DFT results

compound; symmetry; theory; remark; top zone-centre optical mode [cm^-1]; measured
Li4RuO4; I4/m; SevenNet-l3i5 (machine-learned potential); without LO-TO splitting; 620; -
intermetallic ScCo2; No. 227; PBEsol; without LO-TO splitting; 331; -
Rb2TiWN4; I-4; PBEsol0+SOC; without LO-TO splitting; 1109; -
Mn4ZnGaN2; P-6m2; PET-OMat-S (machine-learned potential); without LO-TO splitting; 508; -
Cu2Bi2SnO4SeS; Cmcm; MACE-MPA-0 (machine-learned potential); without LO-TO splitting; 528; -
palladium sulfide; No. 194; LDA; without LO-TO splitting; 243; PdS (tetragonal PdS, P42/m): highest zone-centre phonon 400.1 cm⁻¹ (ceramic, 10 K, Raman scattering)
intermetallic YAgAl; No. 62; PBEsol; without LO-TO splitting; 287; -
intermetallic Ti5Cu6Al; No. 71; MACE-MPA-0 (machine-learned potential); without LO-TO splitting; 292; -
intermetallic LaNb2Al4; No. 139; MACE-MPA-0 (machine-learned potential); without LO-TO splitting; 263; -
Pb3Si3C8; No. 160; MACE-MPA-0 (machine-learned potential); "doubtful: it relaxed to a cell whose proportions differ from the given one's by over 8%; without LO-TO splitting"; 1018; -
C8H10P2; P21/c; rVV10; without LO-TO splitting; 2993; -
ordered Cs1.5Rb0.5S; No. 115; SevenNet-l3i5 (machine-learned potential); without LO-TO splitting; 155; -